{"formula": "MgCu4P2", "case": "thin film exposing the (001) face, film thickness ~9 Å, plane indexed on the ordered lattice", "xc": "HSE06 hybrid DFT", "calculated energy band gap [eV]": 0.00}
{"formula": "MgScZr2(1 1 0) surface", "sg": "P4mm", "case": "film 4.5 angstroms in thickness", "xc": "r2SCAN meta-GGA", "calculated energy band gap [eV]": 0.00}
{"formula": "CaCo4As2(1 0 0) surface", "sg": "P42/mnm", "case": "film 14.4 angstroms in thickness", "xc": "HSE06 hybrid DFT", "calculated energy band gap [eV]": 0.00}
{"formula": "ZrTi3N2(0 1 0) surface", "sg": "Amm2", "case": "film 6.9 angstroms in thickness", "xc": "HSE06 hybrid DFT", "calculated energy band gap [eV]": 0.00}
{"formula": "Sc5BiSe4(1 0 0) surface", "sg": "Immm", "case": "film 7.8 angstroms in thickness", "xc": "GGA-PBEsol", "calculated energy band gap [eV]": 0.00}
{"formula": "PdPtIn2F12", "sg": "C2/m", "xc": "HSE06+D3(BJ)", "remark": "doubtful: a missing or small moment may come from starting with too little spin, or none", "calculated energy band gap [eV]": 1.04}
{"formula": "FePd2Ni6(0 1 0) surface", "sg": "C2/m", "case": "film 5.3 angstroms in thickness", "xc": "HSE06 hybrid DFT", "calculated energy band gap [eV]": 0.00}
{"formula": "MnFeSi2(1 0 0) surface", "sg": "P21", "case": "film 8.9 angstroms in thickness", "xc": "r2SCAN meta-GGA", "calculated energy band gap [eV]": 0.00}
{"formula": "CoCu4", "case": "(0001) film, about 10 Å thick ({111} on the underlying cubic axes), with Ru for the outermost Cu", "xc": "HSE03", "calculated energy band gap [eV]": 0.00}
{"formula": "NbAu2(0 0 1) surface", "sg": "Cmcm", "case": "film 4.8 angstroms in thickness", "xc": "DFT-LDA", "calculated energy band gap [eV]": 0.00}
{"formula": "CdZn2Te3", "sg": "Imm2", "xc": "HSE06 hybrid DFT", "calculated energy band gap [eV]": 1.85}
{"formula": "Mo2Se3Te", "sg": "C2/m", "case": "nanosheet, 1-layer-thick film", "xc": "rVV10", "calculated energy band gap [eV]": 1.27, "lab value": "Mo2Se3Te (alloy, P63/mmc): optical gap 1.42 eV (1 layer, photoluminescence peak)"}
{"formula": "NaTaBr6", "sg": "C2/m", "case": "nanosheet, 1-layer-thick film", "xc": "r2SCAN meta-GGA", "calculated energy band gap [eV]": 2.32}
{"formula": "CaZrP2(11-20) surface", "sg": "R3m", "case": "film 3.8 angstroms in thickness", "xc": "GGA-PBEsol", "calculated energy band gap [eV]": 0.53}
{"formula": "PdZn3", "sg": "Pm-3m", "xc": "HSE06 hybrid DFT", "calculated energy band gap [eV]": 0.00}
{"formula": "MoTe2", "sg": "P63mc", "case": "nanosheet, 1-layer-thick film", "xc": "DFT-LDA", "calculated energy band gap [eV]": 1.25, "lab value": "MoTe2 (P63/mmc): optical gap 1.1 eV (nanostructure, 1 layer, absorption spectrum)"}
{"formula": "Sc3As2S", "sg": "P-3m1", "case": "(10-10) surface, 16.3 Å film", "xc": "r2SCAN+D3(BJ)", "calculated energy band gap [eV]": 0.00}
{"formula": "Bi2Sb2S3Te3", "sg": "P2/m", "xc": "r2SCAN+D3(BJ)", "calculated energy band gap [eV]": 0.22}
{"formula": "Ir2GeB2", "sg": "I4/mmm", "xc": "r2SCAN meta-GGA", "calculated energy band gap [eV]": 0.00}
{"formula": "RuCo8", "sg": "I4/mmm", "xc": "r2SCAN meta-GGA", "calculated energy band gap [eV]": 0.00}
{"formula": "Cs2RbGaF6(1 1 0) surface", "sg": "Fm-3m", "case": "film 9.7 angstroms in thickness", "xc": "HSE06 hybrid DFT", "calculated energy band gap [eV]": 6.89}
{"formula": "Hg3Se2Te", "sg": "Cc", "xc": "HSE06 hybrid DFT", "calculated energy band gap [eV]": 0.00}
{"formula": "La2AuCu", "case": "thin film exposing the (110) face, film thickness ~8 Å, plane indexed on the ordered lattice", "xc": "HSE06 hybrid DFT", "calculated energy band gap [eV]": 0.00}
{"formula": "BaMgAg", "case": "(001) film, about 9 Å thick (on the ordered crystal's own axes), with Sr for the outermost Ba", "xc": "HSE06 hybrid DFT", "calculated energy band gap [eV]": 0.00}
{"formula": "Sn2Te3", "sg": "R-3m", "case": "nanosheet, 3-layer", "xc": "r2SCAN+rVV10+SOC", "calculated energy band gap [eV]": 0.00}
{"formula": "Sb2SeTe2", "sg": "P21/m", "xc": "HSE12s", "calculated energy band gap [eV]": 0.44, "lab value": "Sb2SeTe2 (R-3m): band gap 0.34 eV (296 K, optical transmission)"}
{"formula": "V3Rh7(1 1 0) surface", "sg": "C2/m", "case": "film 14.5 angstroms in thickness", "xc": "r2SCAN meta-GGA", "calculated energy band gap [eV]": 0.00}
{"formula": "Mg3ZnN", "sg": "Pm-3m", "xc": "HSE12s", "calculated energy band gap [eV]": 0.00}
{"formula": "MgCu2", "sg": "P63/mmc", "case": "(10-10) surface, 8.5 Å film", "xc": "r2SCAN meta-GGA", "calculated energy band gap [eV]": 0.00, "lab value": "bulk MgCu2 (Fd-3m): band gap 0 eV (a metal, no gap)"}
{"formula": "CsMgTlCl6(11-20) surface", "sg": "P312", "case": "film 9.9 angstroms in thickness", "xc": "HISS+SOC", "calculated energy band gap [eV]": 3.76}
{"formula": "Pd7Cu5", "sg": "C2/m", "xc": "r2SCAN-L", "calculated energy band gap [eV]": 0.00}
{"formula": "PbCdBr2I2", "sg": "C2/m", "case": "nanosheet, 1-layer-thick film", "xc": "r2SCAN+rVV10", "calculated energy band gap [eV]": 3.04}